We ran DFT (PBE) on rhombohedral Li2TaSbO6 (R-3) and found that its arithmetic mean of the Voigt and Reuss shear moduli is 102.5 GPa, its E_Hill is 249.6 GPa, its second-order elastic constant C11 is 271.1 GPa, its second-order elastic constant C12 is 57.43 GPa and its second-order elastic constant C13 is 99.52 GPa.
When rhombohedral MgAu4S6 (R-3m) is calculated with PET-MAD-S 1.6 (machine-learned potential), the ΔHf is -0.28 eV atom⁻¹.
We ran DFT (PBE) on LiNbO3 (C2/m) (-0.8% uniaxial strain along [100]) and found that its mh* (harmonic average over directions) is 1.471 m_e.
When rhombohedral VTaSi2 (R-3m) is calculated with MACE-MPA-0 (machine-learned potential), the lowest optical phonon frequency at Γ (imaginary shown as negative) is 149.2 1/cm.
We ran DFT (PBEsol) on orthorhombic In2GaAlSbAs3 (Pmm2) (+2% strain applied along the [010] axis) and found that its E_strain is 2.442 meV/atom and its uniaxial tensile stress (negative in compression) is 1.528 GPa.
We ran GFN1-xTB (tight binding) on tetragonal TaTi4C5 (I4/mmm) (under biaxial strain of +1.6% in the (100) plane, other dimensions fixed) and found that its average in-plane normal stress (+ tensile, − compressive) is 9.578 GPa.
We ran SevenNet-l3i5 (machine-learned potential) on RuCoAg2 (Fm-3m) and found that its lowest optical phonon frequency at Γ (imaginary shown as negative) is 55.16 1/cm.
When trigonal ScInN2 (P3m1) (biaxial ε∥ = +1.2%, (0001) plane) is calculated with DFT (PBE), the lowest optical phonon frequency at Γ (imaginary shown as negative) is 124.0 1/cm, the average ε∞ is 7.069 and the n_avg (long-wavelength limit, mean over directions) is 2.659.
We ran SevenNet-l3i5 (machine-learned potential) on Ti2TaNb2N5 (C2/m) (+2% biaxial strain in the (010) plane) and found that its average volume per atom is 10.6 Å³ per atom.
When pre-perovskite PbTiO3 (I4/m) is calculated with r2SCAN meta-GGA (remark: doubtful: it includes the strain energy of another functional's geometry), the ΔHf is -2.59 eV atom⁻¹. In experiments on PbTiO3 (macedonite, P4mm), the formation enthalpy is -1198.7 kJ/mol (298.15 K).
We ran DFT (PBE) on orthorhombic HfZrTi2Se8 (Pmm2) (biaxial ε∥ = +1%, (001) plane) and found that its calculated energy gap is 0.00 eV.
We ran DFT-LDA on Mg2Ni3Ga (R-3m) and found that its ΔHf is -0.36 eV atom⁻¹.
When Ta3NbC4 (Cmmm) (-3% uniaxial strain along [010], other dimensions held) is calculated with DFT (PBE), the average nearest-neighbor distance ⟨dNN⟩ is 2.168 Å, the shortest C–neighbor distance in the first coordination shell is 2.164 Å and the d_max from C to its first coordination shell is 2.252 Å.
We ran DFT (PBEsol) on monoclinic InBN2 (Cm) (+1% strain applied along the [010] axis) and found that its average volume per atom is 11.3 Å³ per atom.
We ran r2SCAN meta-GGA on orthorhombic Ge3HfSn2S9 (Cmmm) and found that its mass per unit volume is 4.055 g/cm³, its average nearest-neighbor distance ⟨dNN⟩ is 2.498 Å, its lattice parameter a is 6.947 Å, its cell parameter along the b axis is 22.60 Å, its c is 4.812 Å and its average distance from the Ge site to the atoms in its nearest-neighbour shell is 3.163 Å.
We ran PET-OMat-S (machine-learned potential) on trigonal CdMg3O4 (P3m1) and found that its average volume per atom is 13.4 Å³ per atom.
When orthorhombic Rb2Li3CrO4 (Ibam) is calculated with PBE+U, the average volume per atom is 14.5 Å³ per atom.
When tetragonal LuNaSSe (I41md) (+0.5% strain applied along the [110] axis) is calculated with PBE+rVV10L, the conduction-band effective mass is 0.37 m_e.
When trigonal CdHg2Te3 (P3m1) is calculated with DFT (PBE) (remark: doubtful: the k-mesh, or the interpolation on it, may be too coarse), the aggregate compressional wave velocity VP is 2.682 km s⁻¹, the S-wave velocity of the polycrystalline material is 1.252 km s⁻¹ and the Debye temperature from elastic constants is 126.3 K.
We ran optB88-vdW on monoclinic Pt3S2Se4 (Cm) (remark: doubtful) and found that its density of states within about 0.2 eV of the Fermi energy is 0.163 states/eV per atom.
When a two-dimensional structure of MoReTe4 is calculated with DFT (PBE), the density of states within about 0.2 eV of the Fermi energy is 0.362 states/eV per atom.
We ran DFT (PBE) on trigonal YSc5N6 (P-3m1) (under biaxial strain of +2.4% in the (0001) plane, other dimensions fixed) and found that its calculated energy gap is 0.00 eV.
We ran r2SCAN meta-GGA on rhombohedral HfTiC2 (R-3m) (biaxial ε∥ = -0.75%, (0001) plane) and found that its density of states within about 0.2 eV of the Fermi energy is 0.126 states/eV per atom, its E_strain is 2.331 meV/atom and its average in-plane normal stress (+ tensile, − compressive) is -4.351 GPa.
When hexagonal Ta3C2Si (P63/mmc) (biaxial ε∥ = -0.5%, (0001) plane) is calculated with DFT (PBEsol), the average volume per atom is 12.6 Å³ per atom.
We ran HSE06+D4 on monoclinic In2GaPAs2 (Cm) (biaxial ε∥ = -2%, (001) plane) and found that its calculated energy gap is 1.06 eV.
When Hg2Mg3S4Se (R3m) (+2% biaxial strain in the (0001) plane, other dimensions held) is calculated with SevenNet-0 (machine-learned potential), the E_strain is 6.378 meV/atom and the average in-plane normal stress (+ tensile, − compressive) is 1.938 GPa.
We ran r2SCAN meta-GGA on tetragonal LaBiAl2O6 (P42/mcm) and found that its average volume per atom is 10.8 Å³ per atom.
We ran r2SCAN+rVV10 on cubic AlScO3 (Pm-3m) and found that its average volume per atom is 9.4 Å³ per atom. When AlScO3 (Pnma) is measured, the volume is 9.30 Å³/atom (293 K, diffraction).
When BaSrHf2S6 (P-6m2) is calculated with SevenNet-l3i5 (machine-learned potential), the ΔHf is -1.75 eV atom⁻¹.
When orthorhombic TaNb5As2P4 (Imm2) is calculated with SevenNet-l3i5 (machine-learned potential), the average volume per atom is 16.8 Å³ per atom.
We ran PET-OMat-S (machine-learned potential) on trigonal Al4In7GaN12 (P3m1) and found that its ΔHf is -0.40 eV atom⁻¹.
When hexagonal HfN (P63/mmc) (P63/mmc symmetry prior to optimization) is calculated with PET-OMAD-S (machine-learned potential), the ΔHf is -1.91 eV atom⁻¹. In experiments on HfN (cubic, Fm-3m), the formation enthalpy is -369 kJ/mol (298 K).